DFT results

Crystal; Symmetry; System; Functional; Result; experiment
Gd2Co3Ge5; Ibam; -; PBE+U; "lattice parameter a 9.745 Å; cell parameter along the b axis 11.73 Å; cell parameter along the c axis 5.827 Å"; -
Co6Nb7; R-3m; (0001) in-plane biaxial strain of +2%; PBEsol; "lattice parameter a 5.013 Å; cell parameter along the c axis 25.36 Å; density ρ 9.062 g/cm³; average nearest-neighbor distance 2.521 Å; shortest bond length from Nb to its first coordination sphere 2.483 Å; maximum first-shell bond length around niobium 3.165 Å"; -
RuCoNi2Al5; Pmm2; at 8 GPa; PBEsol; "lattice parameter a 3.954 Å; cell parameter along the b axis 4.055 Å; cell parameter along the c axis 7.844 Å; density ρ 5.444 g/cm³; average nearest-neighbor distance 2.354 Å; shortest bond length from Ru to its first coordination sphere 2.378 Å"; -
Sn2CdMgO6; R3; at a pressure of 8 GPa; PBE; "lattice parameter a 5.386 Å; cell parameter along the c axis 14.21 Å; density ρ 6.559 g/cm³; average nearest-neighbor distance 2.063 Å; shortest bond length from Cd to its first coordination sphere 2.191 Å; maximum first-shell bond length around cadmium 2.480 Å"; -
c-hafnium(IV) nitride; -; (111) in-plane biaxial strain of -2%; PBE; "lattice parameter a 6.657 Å; density ρ 13.33 g/cm³; average nearest-neighbor distance 2.192 Å; shortest bond length from N to its first coordination sphere 2.191 Å; maximum first-shell bond length around nitrogen 2.589 Å; perpendicular strain ε_⊥ along the (111) normal 1.558 %"; "unstrained Hf3N4 (I-43d): a = 6.701 Å (powder X-ray diffraction); unstrained Hf3N4 (cubic (c-Hf3N4), I-43d): density 13.06 g/cm³"
NiCoO2; R-3m; -; PBEsol; "lattice parameter a 2.781 Å; cell parameter along the c axis 16.69 Å; density ρ 6.671 g/cm³; average nearest-neighbor distance 1.820 Å; shortest bond length from Co to its first coordination sphere 1.882 Å; maximum first-shell bond length around cobalt 1.882 Å"; -
TiZrSn2O6; Amm2; (001) in-plane biaxial strain of +0.75%; r2SCAN; "lattice parameter a 7.898 Å; cell parameter along the b axis 5.859 Å; cell parameter along the c axis 5.997 Å; density ρ 5.655 g/cm³; average nearest-neighbor distance 1.968 Å; shortest bond length from Sn to its first coordination sphere 2.156 Å"; -
tin monoxide (SnO); Pmn2_1; (010) in-plane biaxial strain of +1%; PBE+D3(BJ); "lattice parameter a 3.384 Å; cell parameter along the b axis 5.698 Å; cell parameter along the c axis 3.906 Å; density ρ 5.940 g/cm³; average nearest-neighbor distance 2.150 Å; shortest bond length from O to its first coordination sphere 2.150 Å"; unstrained SnO (cubic or tetragonal): density 6.446 g/cm³